{"formula": "Mg4RbSb3", "sg": "No. 123", "case": "at a pressure of 2 GPa", "xc": "GW (G0W0@HSE06)", "theoretical electronic band gap [eV]": 1.35}
{"formula": "ordered Mg0.2Cd0.8Te", "sg": "No. 44", "xc": "PET-OMat-S (machine-learned potential)", "V/N [Å³ per atom]": 36.0}
{"formula": "Ga4InRhY", "sg": "No. 123", "xc": "MS1", "remark": "doubtful: it includes the strain energy of another functional's geometry", "formation energy [eV atom⁻¹]": -0.63}
{"formula": "ordered In1.5Al0.5Te3", "sg": "No. 146", "xc": "HSE12s+SOC", "density of states within about 0.2 eV of the Fermi energy [states/eV per atom]": 0.072}
{"formula": "WNb", "sg": "No. 65", "xc": "r2SCAN", "λ_ep": 0.300, "electron mean free path λ (300 K) [nm]": 14.22}
{"formula": "LaAu2ZnSi2", "sg": "P-3m1", "xc": "SevenNet-0 (machine-learned potential)", "lowest zone-centre optic mode frequency (negative when imaginary) [cm⁻¹]": 43.74}
{"formula": "AlB3N3Sb", "sg": "R3m", "case": "on the lattice of AlB3N3As", "xc": "r2SCAN", "lowest zone-centre optic mode frequency (negative when imaginary) [cm⁻¹]": 59.83}
{"formula": "Hg3Na2KSbP", "sg": "No. 160", "xc": "BEEF-vdW", "formation energy [eV atom⁻¹]": 0.04}
{"formula": "Sc2MgSe4", "sg": "R3m", "xc": "LDA", "conduction-band effective mass [m_e]": 1.12}
{"formula": "ScYNa2SeS3", "sg": "No. 6", "xc": "r2SCAN", "unit cell dimension a [Å]": 6.776, "cell parameter along the b axis [Å]": 3.912, "lattice constant c [Å]": 7.056, "density ρ [g/cm^3]": 3.333, "mean nearest-neighbor separation [Å]": 2.715, "lattice angle β of the conventional cell [degrees]": 109.0}
{"formula": "cubic SrCl2", "xc": "PBEsol", "formation energy [eV atom⁻¹]": -2.55, "lab value": "formation enthalpy -828 kJ/mol (standard enthalpy, from Born-Haber cycle data)"}
{"formula": "BCl3", "sg": "P63/m", "case": "at 2 GPa", "xc": "vdW-DF3-opt2", "remark": "without LO-TO splitting", "ω_max(Γ) [cm⁻¹]": 906}
{"formula": "SiSe2", "sg": "No. 122", "case": "under biaxial strain of +3.6% in the (001) plane", "xc": "PBEsol", "V/N [Å³ per atom]": 26.2, "lab value": "unstrained SiSe2 (Ibam): volume 28.25 Å³/atom (diffraction)"}
{"formula": "In4Tl3RbSe4", "sg": "No. 8", "xc": "HSE06", "formation energy [eV atom⁻¹]": -0.53}
{"formula": "Ni2PdIn", "sg": "P4/mmm", "xc": "HSE12s", "remark": "doubtful", "V/N [Å³ per atom]": 15.2}
{"formula": "SnInAg10", "sg": "No. 12", "case": "under biaxial strain of -1.5% in the (001) plane", "xc": "PET-OMat-S (machine-learned potential)", "elastic strain energy [meV atom⁻¹]": 0.536, "mean in-plane normal stress in the tension-positive convention [GPa]": -0.437}
{"formula": "LiK3Cs2F6", "sg": "No. 5", "xc": "PBEsol", "remark": "doubtful", "orientationally averaged effective hole mass (harmonic average) [m_e]": 3.037}
{"formula": "ordered W0.8Mo0.2", "sg": "No. 69", "case": "under uniaxial strain of +2.4% in the [010] direction", "xc": "PET-OMAD-S (machine-learned potential)", "elastic strain energy [meV atom⁻¹]": 8.283, "longitudinal stress in uniaxial tension (+) or compression (−) [GPa]": 7.059}
{"formula": "AlZnPdRh", "sg": "No. 99", "case": "uniaxial ε_[110] = +3%, ε_⊥ = 0", "xc": "SOGGA", "density of states within about 0.2 eV of the Fermi energy [states/eV per atom]": 0.296, "average band velocity magnitude at E_F [10⁵ m/s]": 6.077, "elastic strain energy [meV atom⁻¹]": 11.22, "longitudinal stress in uniaxial tension (+) or compression (−) [GPa]": 8.877}
{"formula": "V2Co3Ni", "sg": "Cmmm", "xc": "PBEsol", "theoretical electronic band gap [eV]": 0.00}
{"formula": "Sc2SnSeS3", "sg": "Cm", "xc": "r2SCAN", "orientationally averaged effective hole mass (harmonic average) [m_e]": 0.585, "maximum zone-centre vibrational frequency of the computational cell [cm⁻¹]": 317.0, "mixing enthalpy with respect to C2/m Sc2SnSe4 and C2/m Sc2SnS4 [meV atom⁻¹]": -3.473}
{"formula": "C15 Co2Nb", "case": "uniaxial ε_[111] = +3%, ε_⊥ = 0", "xc": "LDA", "density of states within about 0.2 eV of the Fermi energy [states/eV per atom]": 1.593, "elastic strain energy [meV atom⁻¹]": 14.83, "longitudinal stress in uniaxial tension (+) or compression (−) [GPa]": 12.66}
{"formula": "Nb2Mn3Si", "sg": "R-3m", "xc": "WC", "theoretical electronic band gap [eV]": 0.00}
{"formula": "ordered Ba0.5Sr0.25Ca0.25", "sg": "No. 99", "xc": "HSE06", "theoretical electronic band gap [eV]": 0.00}